{"formula": "RuIrO4", "sg": "No. 65", "case": "+3% axial strain in the [010] direction", "xc": "PBEsol", "atomic volume [Å³/atom]": 11}
{"formula": "Sc3Zr3VBi2", "sg": "P-62m", "xc": "HSE06", "formation energy per atom [eV/atom]": -0.3}
{"formula": "2H delafossite CuAlO2", "case": "+0.5% equibiaxial strain in (10-10)", "xc": "HSEsol", "calculated VBM–CBM gap [eV]": 3.4}
{"formula": "Sr3CaAu6Ag2", "sg": "F222", "xc": "BLYP", "calculated VBM–CBM gap [eV]": 0.0}
{"formula": "MnNi6Zn", "sg": "No. 187", "xc": "MACE-MPA-0 (machine-learned potential)", "remark": "without LO-TO splitting", "ω_max(Γ) [cm-1]": 270}
{"formula": "Sc6MnTeSe", "sg": "No. 189", "xc": "r2SCAN", "density [g/cm3]": 4.576, "average nearest-neighbor distance [Å]": 2.830, "lattice parameter a [Å]": 7.557, "c-axis lattice parameter [Å]": 7.795, "average distance from the Mn site to its 6 nearest neighbors [Å]": 2.674}
{"formula": "In4N3P", "sg": "Cm", "xc": "N12", "formation energy per atom [eV/atom]": 0.2}
{"formula": "ScOF", "sg": "No. 59", "xc": "LDA", "remark": "doubtful: it includes the strain energy of another functional's geometry", "formation energy per atom [eV/atom]": -4.0}
{"formula": "Cd2Hg4Se3Te3", "sg": "No. 156", "xc": "r2SCAN", "lowest zone-centre optic mode frequency (negative when imaginary) [cm-1]": 14.96}
{"formula": "RhLi7", "sg": "No. 225", "case": "+3.38% [001]/[110] shear strain", "xc": "r2SCAN", "average nearest-neighbor distance [Å]": 2.769, "shortest Li nearest-neighbour distance [Å]": 2.769, "maximum first-shell bond length around lithium [Å]": 2.836}
{"formula": "Ba2IrC6", "sg": "No. 225", "xc": "HSE06", "calculated VBM–CBM gap [eV]": 0.0}
{"formula": "Al5P2AsSb2", "sg": "No. 160", "case": "R3m-type order, 21% pairs of dissimilar atoms", "xc": "HSE06", "energy relative to the R3m ordering with 29% unlike pairs [meV/atom]": -0.296}
{"formula": "AlSeCl7", "sg": "No. 1", "xc": "GW (G0W0@r2SCAN)", "calculated VBM–CBM gap [eV]": 5.6}
{"formula": "α-CF4", "sg": "C2/c", "case": "at 0.5 GPa", "xc": "HSE06+D3", "lattice parameter a [Å]": 8.366, "unit-cell parameter b [Å]": 4.197, "c-axis lattice parameter [Å]": 8.154, "density [g/cm3]": 2.336, "average nearest-neighbor distance [Å]": 1.325, "shortest C nearest-neighbour distance [Å]": 1.325, "expt.": "CF4 (C2/c): a = 8.435, b = 4.32, c = 8.48 Å (diffraction, on the paper's own axes)"}
{"formula": "Sc2Mn3Fe", "sg": "No. 194", "xc": "LDA", "remark": "doubtful: it includes the strain energy of another functional's geometry", "formation energy per atom [eV/atom]": -0.2}
{"formula": "Lu2ScInN", "sg": "No. 123", "case": "keeping the Y2ScInN lattice", "xc": "PBEsol", "density of states within about 0.2 eV of the Fermi energy [states/eV per atom]": 0.457, "modulus of rigidity (Hill average) [GPa]": 67.74, "polycrystalline Young's modulus (Hill) [GPa]": 159.3, "C11 [GPa]": 166.1, "C12 [GPa]": 26.77, "C13 [GPa]": 42.96}
{"formula": "PuIr2Si2", "sg": "No. 129", "xc": "PBEsol", "remark": "not the ground state", "atomic volume [Å³/atom]": 16}
{"formula": "C6H6N4O2", "sg": "No. 2", "case": "+2% biaxial strain in (100), no Poisson relaxation", "xc": "LDA", "calculated VBM–CBM gap [eV]": 2.2}
{"formula": "CrCoPt2", "sg": "No. 123", "case": "+4.5% equibiaxial strain in (001)", "xc": "PBEsol", "remark": "doubtful", "density of states within about 0.2 eV of the Fermi energy [states/eV per atom]": 1.179, "Fermi-surface average of v_F [10⁵ m/s]": 2.396, "spin polarization around the Fermi energy [%]": 92.44, "max. atomic spin moment m_s [μ_B]": 2.777, "E_strain [meV/atom]": 53.77, "avg. in-plane stress (+ = tension) [GPa]": 12.45}
{"formula": "Al5PAs4", "sg": "R-3m", "case": "+1.2% uniaxial strain along [0001]", "xc": "PET-MAD-S 1.6 (machine-learned potential)", "atomic volume [Å³/atom]": 18}
{"formula": "Ru2PtNiAl4", "sg": "No. 99", "xc": "r2SCAN", "atomic volume [Å³/atom]": 13}
{"formula": "Cu2AlBS4", "sg": "No. 5", "xc": "vdW-DF-cx", "atomic volume [Å³/atom]": 16}
{"formula": "GeSSe", "sg": "No. 3", "xc": "rev-vdW-DF2", "remark": "doubtful: it relaxed to a cell whose proportions differ from the given one's by over 8%; without LO-TO splitting", "ω_max(Γ) [cm-1]": 393}
{"formula": "AgZnIn2", "sg": "R-3m", "xc": "r2SCAN", "lattice parameter a [Å]": 3.287, "c-axis lattice parameter [Å]": 26.45, "density [g/cm3]": 8.106, "average nearest-neighbor distance [Å]": 2.900}